Task: estimate the DFT-PBEsol result for In2Ga2As3P (space group Fmm2) (subjected to -1% equibiaxial strain parallel to (010), a {100} plane of the underlying tetragonal lattice).
Answer: cell parameter a 8.113 angstrom, unit-cell edge length b 8.279 angstrom and c lattice constant 11.58 angstrom

Task: estimate the DFT-PBEsol result for SnSiGe2 (space group R3m).
Answer: cell parameter a 4.116 angstrom, c lattice constant 20.25 angstrom, crystal density 4.897 g/cc, nearest-neighbor distance averaged over all atoms 2.459 angstrom and smallest separation between two non-hydrogen atoms 2.388 angstrom

When MgSiO3 (Pnma) is measured, a = 4.929 Å (single crystal, single-crystal XRD, on the paper's own axes).
Task: estimate the DFT (LDA) result for orthorhombic magnesium metasilicate perovskite.
Answer: cell parameter a 4.909 angstrom, unit-cell edge length b 6.863 angstrom and c lattice constant 4.748 angstrom

Q: What does DFT (r2SCAN) give for an I substitutional on Cl (ICl) in tetragonal lanthanum oxide chloride (site fraction 1/16)?
A: The cell parameter a is 4.127 angstrom, the c lattice constant is 7.048 angstrom, the average distance from the impurity site to the 18 nearest atoms is 3.594 angstrom and the lattice volume change on a per-atom basis is 1.849 %.

Task: estimate the DFT-PBEsol result for a (10-10) thin film of cadmium(II) selenide (~15 Å thick).
Answer: cell parameter a 4.296 angstrom, unit-cell edge length b 7.013 angstrom, nearest-neighbor distance averaged over all atoms 2.600 angstrom and separation of the outermost nuclei along the surface normal 13.00 angstrom

Task: estimate the DFT-PBEsol result for a Cu substitutional on Mn (CuMn) in Na2Mn2AsSb (space group P4mm) (Cu doping level: 25%) (remark: not the ground state).
Answer: cell parameter a 4.161 angstrom, c lattice constant 7.253 angstrom, average distance from the impurity site to the 8 nearest atoms 2.758 angstrom and lattice volume change on a per-atom basis 8.360 %

Task: estimate the DFT-PBE result for AlB3P2Sb2 (space group Pm).
Answer: cell parameter a 5.465 angstrom, unit-cell edge length b 3.339 angstrom, c lattice constant 7.866 angstrom, crystal density 4.445 g/cc, nearest-neighbor distance averaged over all atoms 2.051 angstrom and average nearest-neighbor distance for aluminum atoms 2.200 angstrom

Task: estimate the DFT-PBE result for Ga substituting for Si (next to 1 Ge and 3 Si) in SiGe (space group P21/m) (under -1.2% of biaxial strain in the (001) plane ({110} on the underlying cubic axes), 25% Ga).
Answer: cell parameter a 5.532 angstrom, unit-cell edge length b 3.925 angstrom, c lattice constant 8.176 angstrom, average distance from the impurity site to the 4 nearest atoms 2.453 angstrom and lattice volume change on a per-atom basis 2.327 %

Q: What does DFT-PBEsol give for a (001) film of NaCl (about 14 Å thick)?
A: The cell parameter a is 3.967 angstrom, the nearest-neighbor distance averaged over all atoms is 2.782 angstrom and the separation of the outermost nuclei along the surface normal is 11.28 angstrom.

Task: estimate the DFT-PBEsol result for a sheet of HfSSe (under +2.4% of biaxial strain in its plane).
Answer: cell parameter a 3.754 angstrom and separation of the outermost nuclei along the surface normal 2.913 angstrom

Q: What does DFT-PBEsol give for Ga2AlAs3 (space group P3m1) (biaxially strained by +3% in the (0001) plane ({111} in cubic notation))?
A: The cell parameter a is 4.144 angstrom and the c lattice constant is 9.701 angstrom.

Q: What does DFT-PBEsol give for Cd2ZnS2Se (space group Imm2)?
A: The cell parameter a is 4.061 angstrom, the unit-cell edge length b is 12.13 angstrom and the c lattice constant is 5.783 angstrom.

In experiments on ScAl (Pm-3m), a = 3.45 Å (CsCl type, 298 K).
Q: What does DFT (r2SCAN) give for CsCl-type ScAl?
A: The cell parameter a is 3.370 angstrom.

Task: estimate the DFT-PBEsol result for a P substitutional on C (PC) in In4CN3 (space group Pm-3m) (site fraction 1/4).
Answer: cell parameter a 4.728 angstrom, average distance from the impurity site to the 6 nearest atoms 2.514 angstrom and lattice volume change on a per-atom basis 3.182 %

Q: What does DFT-PBE give for an As substitutional on S (AsS) in ordered BeSe0.75S0.25 (space group P-43m) (site fraction 1/4)?
A: The cell parameter a is 5.123 angstrom, the average distance from the impurity site to the 4 nearest atoms is 2.229 angstrom and the lattice volume change on a per-atom basis is 1.050 %.

Task: estimate the DFT-PBEsol result for an atomically thin sheet of CdGeBr6.
Answer: cell parameter a 6.662 angstrom, nearest-neighbor distance averaged over all atoms 2.527 angstrom, separation of the outermost nuclei along the surface normal 2.955 angstrom and mean separation ⟨d⟩ between bromine and its 2 closest neighbors 2.621 angstrom

Q: What does DFT-PBEsol give for a W substitutional on Ti (WTi) in BeTiNi2 (space group P4/mmm) (W doping level: 12.5%)?
A: The cell parameter a is 2.590 angstrom, the c lattice constant is 6.373 angstrom, the average distance from the impurity site to the 12 nearest atoms is 2.600 angstrom and the lattice volume change on a per-atom basis is 0.038 %.

Q: What does DFT-PBEsol give for ordered Ge1.5Si5.5C (space group Cm)?
A: The cell parameter a is 25.15 angstrom, the unit-cell edge length b is 3.647 angstrom, the c lattice constant is 6.379 angstrom, the crystal density is 3.229 g/cc, the nearest-neighbor distance averaged over all atoms is 2.146 angstrom and the lattice parameter β (conventional cell) is 104.5 °.

Task: estimate the DFT (r2SCAN) result for a Cl substitutional on O (ClO) (next to 2 Cr and 2 Mn) in Mn2CrO4 (space group C2/c) (site fraction 1/16).
Answer: cell parameter a 8.428 angstrom, unit-cell edge length b 8.716 angstrom, c lattice constant 5.993 angstrom, average distance from the impurity site to the 4 nearest atoms 2.445 angstrom and lattice volume change on a per-atom basis 4.222 %

Task: estimate the DFT-PBEsol result for HfNbN2 (space group P3m1).
Answer: cell parameter a 3.021 angstrom and c lattice constant 5.492 angstrom

Task: estimate the DFT-PBE result for As substituting for Bi in PdBi (space group P63/mmc) (1 in 16).
Answer: cell parameter a 4.299 angstrom, c lattice constant 5.724 angstrom, average distance from the impurity site to the 6 nearest atoms 2.676 angstrom and lattice volume change on a per-atom basis -1.462 %

Q: What does DFT-PBE give for a sheet of Y2C2IBr?
A: The cell parameter a is 3.845 angstrom, the unit-cell edge length b is 7.164 angstrom and the separation of the outermost nuclei along the surface normal is 6.808 angstrom.

Task: estimate the DFT-PBEsol result for Ga5AlN6 (space group P3m1).
Answer: cell parameter a 3.170 angstrom and c lattice constant 15.46 angstrom

Q: What does DFT-PBE give for Bi substituting for As in wurtzite GaAs (space group P63mc) (under -1.2% of biaxial strain in the (0001) plane, 1 in 36)?
A: The cell parameter a is 4.001 angstrom, the c lattice constant is 6.726 angstrom, the average distance from the impurity site to the 4 nearest atoms is 2.655 angstrom and the lattice volume change on a per-atom basis is 0.451 %.